First-principles data

## SrMg2Sb2 (space group P-3m1)
GW (G0W0 from PBE) results
computed minimum direct energy gap: 2.147 eV

## tetragonal PbS4Si (space group P-4m2)
DFT (LDA) results
mean atomic volume: 22 Å3/atom

## Fe2O3 (space group R-3c)
DFT (LDA) results
net magnetic moment μ: 0.4 Bohr magnetons per atom
experiment: Fe2O3 (γ (maghemite)): saturation moment per atom 0.478 μB (0 K)

## tetragonal Cs2HgO2 (space group I4/mmm), -2% biaxial strain in the (001) plane
PBE0@PBE results
computed band gap: 4.3 eV

## orthorhombic Fe2Ga6NiY (space group Pmmn)
DFT-PBE results
net magnetic moment μ: 0.3 Bohr magnetons per atom

## orthorhombic TaVW2 (space group Pmmm)
optB88-vdW results
mean atomic volume: 16 Å3/atom

## triclinic GeO8SiSn2 (space group P1)
DFT-r2SCAN results
mean atomic volume: 10 Å3/atom

## tetragonal Al2BaO6Zr (space group I-42m)
DFT-PBEsol results
computed band gap: 3.0 eV

## tetragonal O2Ti (space group P42/nmc), at 16 GPa
DFT-PBE results
remark: doubtful
harmonic average of the effective mass of holes over crystal directions: 1.054 m0
experiment: O2Ti (anatase, I41/amd) at ambient pressure: hole mass 0.8 m_e

## tetragonal H2LiN (space group I-4)
PBE+D3 results
computed minimum direct energy gap: 3.750 eV

## tetragonal Al6Ni2PtRh3 (space group P4mm), -2.25% biaxial strain in the (001) plane, other dimensions held
DFT-PBEsol results
computed band gap: 0.0 eV

## tetragonal C4CdN4S4Zn (space group I-4), -1.2% uniaxial strain along [001]
DFT-PBE results
computed band gap: 3.8 eV

## hexagonal PtSi (space group P63/mmc)
PET-OMAD-S (machine-learned potential) results
ΔH_f: -0.6 eV per atom
experiment: PtSi (Pnma): formation enthalpy -120 kJ/mol (298.15 K)

## monoclinic Ge2IrNi3Si2 (space group Pm), +3% biaxial strain in the (001) plane
DFT-PBEsol results
a-axis lattice constant: 5.461 angstrom
cell length b: 3.494 angstrom
c: 5.641 angstrom
D_calc: 8.790 g/cm³
average nearest-neighbor distance ⟨d_NN⟩: 2.344 angstrom
shortest center-to-vertex distance in the Ge coordination polyhedron: 2.386 angstrom

## tetragonal N2PSbSr6 (space group P4/mmm)
PET-OMat-S (machine-learned potential) results
remark: without LO-TO splitting
highest-frequency Γ mode without LO–TO splitting: 423 cm-1

## Sr2TiSnO6 (space group I4/m)
DFT-PBE results
computed band gap: 2.8 eV

## PbAs2S4 (space group Pnma), -2.25% uniaxial strain along [001], other dimensions held
DFT-PBE results
electron effective mass m*: 0.26 m0

## Au2Pb (space group Fd-3m), +1% biaxial strain in the (001) plane
DFT-r2SCAN results
remark: without LO-TO splitting
highest-frequency Γ mode without LO–TO splitting: 171 cm-1

## TiSiO4 (space group P-6m2), +3% uniaxial strain along [1-100]
DFT-r2SCAN results
strain energy: 4.737 meV atom⁻¹
uniaxial normal stress (compression negative): 2.566 GPa

## rhombohedral BiNaSe2 (space group R-3m)
DFT-PBEsol results
VRH shear modulus G: 22.13 GPa
Hill-averaged Young's modulus: 55.52 GPa
stiffness matrix element C11: 77.90 GPa
stiffness matrix element C12: 23.06 GPa
stiffness matrix element C13: 23.43 GPa

## orthorhombic HfO5W (space group Pmn21), +1% biaxial strain in the (010) plane
HSE06@PBE results
computed band gap: 2.4 eV

## trigonal AsS9Sb2Tl9 (space group P3m1), +3% biaxial strain in the (11-20) plane, other dimensions held
HSE06@PBE results
computed minimum direct energy gap: 2.278 eV

## rock-salt HfN
PET-OMAD-S (machine-learned potential) results
VRH shear modulus G: 160.5 GPa
Hill-averaged Young's modulus: 400.3 GPa
stiffness matrix element C11: 583.1 GPa
stiffness matrix element C12: 104.1 GPa
stiffness matrix element C44: 122.2 GPa
Voigt-Reuss-Hill Poisson ratio ν_VRH: 0.247
experiment: shear modulus 202 GPa (cubic), Young's modulus 411 GPa (rock salt), C11 679 GPa (rock salt), C12 119 GPa (rock salt), C44 150 GPa (295 K, neutron scattering), Poisson's ratio 0.25 (cubic)

## trigonal CHfSiSn (space group P3m1)
DFT-PBE results
remark: doubtful: it includes the strain energy of another functional's geometry
ΔH_f: 0.4 eV per atom

## rhombohedral Fe2InO4 (space group R-3m), +3% biaxial strain in the (0001) plane
DFT-PBEsol results
lattice strain Δd/d_0 of the (0001) planes: -3.026 %

## Ta3Hf2C5 (space group I4/mmm), on the lattice of Ta3Ti2C5
LAK results
mean density of states in a window of roughly ±0.2 eV centred on E_F: 0.231 states/eV per atom

## cubic In3N4Sc (space group Pm-3m)
SCAN results
computed minimum direct energy gap: 1.128 eV

## trigonal Al2LuO6Y (space group P-3m1), +2.4% uniaxial strain along [0001]
DFT-r2SCAN results
mean transverse strain ε_trans: -0.885 %

## trigonal Cr2MoO9 (space group P-3m1)
MACE-MPA-0 (machine-learned potential) results
remark: without LO-TO splitting
highest-frequency Γ mode without LO–TO splitting: 713 cm-1

## Nb2CoInS2 (space group Pm)
DFT-PBEsol results
ΔH_f: -0.6 eV per atom

## trigonal Ga3NPSb (space group P3m1)
LAK results
computed band gap: 0.0 eV

## cubic BrNa (space group Fm-3m), on the lattice of AgBr
MACE-MPA-0 (machine-learned potential) results
compression modulus: 30 GPa
experiment: unstrained BrNa (Fm-3m): bulk modulus 19.9 GPa (298 K)